Q: What does DFT-LDA give for Sn substituting for B (SnB) in a sheet of boron nitride (1 in 16)?
A: The net spin magnetization integrated over the cell is 1 μB and the largest on-site spin moment is 0.536 μB.

Q: What does HSE06@PBE give for a sheet of 1T-SnSe2 in P-3m1 (2 layers)?
A: The electron affinity χ is 5.1 eV.
In the lab, SnSe2 (P-3m1) shows an electron affinity of 5.18 eV (n-type).

Task: estimate the rev-vdW-DF2 result for an atomically thin sheet of PtTe in R-3m, rhombohedral (4 layers).
Answer: DOS within ~0.2 eV of EF 0.502 states/eV per atom

Task: estimate the GGA-PBE result for a (110)-oriented surface of SnGe in F-43m, cubic (8.8 Å film, hydrogen-capped).
Answer: electron affinity χ 4.0 eV

Q: What does r²SCAN give for HfGe3O8 in Cmmm, orthorhombic?
A: The lattice parameter a is 6.327 angstrom, the unit-cell parameter b is 6.452 angstrom and the lattice constant c is 5.950 angstrom.

Q: What does GGA-PBE give for manganese titanate-II (remark: not the ground state)?
A: The lattice parameter a is 5.207 angstrom, the lattice constant c is 13.97 angstrom, the crystallographic density Dx is 4.582 g/cm^3, the mean nearest-neighbour distance is 1.917 angstrom and the mean separation ⟨d⟩ between manganese and its 6 closest neighbors is 2.181 angstrom.
Experimentally, MnTiO3 (R3c) has a = 5.205, c = 13.699 Å (II, 298 K) and a density of 4.68 g/cm³ (LiNbO3 structure (MnTiO3-II)).

Q: What does DFT-LDA give for Cd substituting for In (CdIn) (site 1 of 2) in defect chalcopyrite zinc indium selenide (1 in 10)?
A: The calculated max. energy gap near EF is 0.827 eV and the calculated HOMO-LUMO energy gap ΔEHL is 0.000 eV.
In experiments on undoped ZnIn2Se4 (I-4), the band gap is 1.82 eV.

Q: What does MACE-MPA-0 (machine-learned potential) give for Cl substituting for N in Hf3AlN in Cmcm (1 in 6)?
A: The substitutional energy is 3.8 eV.

Task: estimate the GGA-PBE result for Co2GeSi in P2_1, monoclinic (remark: doubtful: it includes the strain energy of another functional's geometry).
Answer: formation enthalpy -0.3 eV atom⁻¹

Q: What does GGA-PBEsol give for a (001)-oriented surface of ReSTe in F-43m, cubic (10.0 Å film)?
A: The work function is 4.7 eV.

Task: estimate the r2SCAN+D3(BJ) result for an atomically thin sheet of BiSbSe2Te in R3m, rhombohedral (1 layer).
Answer: hole eff. mass (directional harmonic avg.) 0.489 m0

Task: estimate the r²SCAN result for the (11-20) surface of MgZnO2 in P3m1 (9.8 Å film).
Answer: calculated Eg (direct) 2.591 eV
Experiment gives MgZnO2 (alloy, P63mc) a band gap of 4.5 eV (film).

Q: What does GGA-PBEsol give for a (0001)-oriented surface of A-cerium(III) oxide (17.8 Å film)?
A: The mean nearest-neighbour distance is 2.356 angstrom, the film thickness measured between the outermost atomic centers is 16.12 angstrom and the minimum interatomic distance is 2.290 angstrom.

Q: What does GGA-PBEsol give for the (11-20) surface of GaAlP2 in P3m1 (9.6 Å film)?
A: The ionization energy is 5.6 eV.

Task: estimate the HSE03 result for a (110)-oriented surface of lithium arsenide in Fm-3m, cubic (6.5 Å film).
Answer: ionization energy 4.5 eV

Task: estimate the DFT-LDA result for HfZrS2Se2 in Pm, monoclinic.
Answer: calculated max. energy gap near EF 0.346 eV and calculated HOMO-LUMO energy gap ΔEHL 0.346 eV

Task: estimate the GGA-PBE result for thallium tantalum selenide in I-43m, cubic.
Answer: lattice parameter a 8.067 angstrom, crystallographic density Dx 7.021 g/cm^3, mean nearest-neighbour distance 2.747 angstrom and mean separation ⟨d⟩ between tantalum and its 4 closest neighbors 2.418 angstrom

Task: estimate the GGA-PBE result for a neutral vacancy on the Zn sublattice (VZn) in B4 zinc oxide (36-atom cell, Zn-rich).
Answer: defect formation enthalpy ΔHf 5.3 eV

Q: What does GGA-PBE give for Ta3Mo3N4 in P4mm, tetragonal?
A: The DOS within ~0.2 eV of EF is 0.335 states/eV per atom.

Q: What does GGA-PBE give for the (11-20) surface of MgZn4SSe4 in R3m (8.1 Å film)?
A: The surface formation energy is 0.3 J/m².

Q: What does r²SCAN give for Ga3AlP3Sb in Pmm2?
A: The atomic volume is 22 A^3/atom.

Task: estimate the optB88-vdW result for a (100)-oriented surface of LaRhSi3 in I4mm, tetragonal (8.5 Å film) (remark: doubtful).
Answer: DOS within ~0.2 eV of EF 0.483 states/eV per atom

Q: What does GGA-PBEsol give for the (110) surface of CaBrCl in P2/m (7.1 Å film)?
A: The ionization energy is 7.0 eV.

Task: estimate the GGA-PBE result for La2NiSnO6 in P2_1/c, monoclinic.
Answer: formation enthalpy -2.3 eV atom⁻¹